Computed values

Tl2AgTiF6 (space group Fm-3m); RPBE (remark: doubtful); mean density of states in a window of roughly ±0.4 eV centred on EF 0.489 states/eV per atom
Ge2SSe (space group P21/m), atomically thin sheet, 2L; vdW-DF-cx; calculated band gap 1.1 eV; vs experiment: bulk Ge2SSe (alloy, Pnma): band gap = 1.28 eV (optical absorption)
Co2AsI (11-20) surface (space group P-6m2), 7.2 Å slab; DFT (PBEsol); workfunction 4.5 eV
Si3H, atomically thin sheet; PBE0@PBE; calculated band gap 2.3 eV
CuPt-ordered Ga2PAs (11-20) surface, 8.0 Å slab; HSE06@PBE; calculated band gap 1.8 eV; vs experiment: bulk GaP0.5As0.5 (alloy, F-43m): band gap = 2.05 eV
fluorite-type lutetium dihydride (111) surface (space group Fm-3m), 11.6 Å slab; revPBE; calculated band gap 0.0 eV; vs experiment: bulk LuH2 (Fm-3m): band gap = 0 eV (a metal, no gap)
InGa2Al3P6 (space group P1); DFT (PBEsol); mh* (harmonic average over directions) 0.266 m_e
Ba2HfZrO6 (space group P4/mmm); r2SCAN+D3(BJ)-ATM; calculated band gap 3.9 eV
Mo4SSe3Te4 (space group P3m1), Sb substituting for Te (site 4 of 4), 1 in 12; DFT (r2SCAN) (remark: doubtful: it includes the strain energy of another functional's geometry); ΔE_sub 1.2 eV
Ti2GaAl (space group Pmmm); DFT (PBE); bulk modulus 117 GPa
PdPtSbBi (11-20) surface (space group P3m1), 8.4 Å slab; BLYP (remark: doubtful); mean density of states in a window of roughly ±0.2 eV centred on EF 0.350 states/eV per atom
PbSnSTe (space group R3m); SCAN (remark: doubtful: the gap is so narrow that the bands may be inverted); mh* (harmonic average over directions) 0.076 m_e
ε-Ag3Sn (100) surface (space group Pmmn), 12.2 Å slab; DFT (PBE); surface formation energy 0.6 J/m^2
Y2Ni2BiSb (11-20) surface (space group R3m), 9.1 Å slab; DFT (PBE); mean nearest-neighbour distance 2.658 angstrom; film thickness (nucleus to nucleus) 7.257 angstrom; minimum atomic pair distance r_min 2.566 angstrom
SnSi2Ge3 (11-20) surface (space group P3m1), 4.1 Å slab, dangling bonds saturated with H; DFT (PBEsol); centre-to-centre vertical distance between the film's highest and lowest atoms other than hydrogen 2.180 angstrom; shortest distance between non-H atoms 2.379 angstrom
MgZn3Sn2Ge2N8 (space group P1); DFT (PBE); cell volume per atom 13 A^3/atom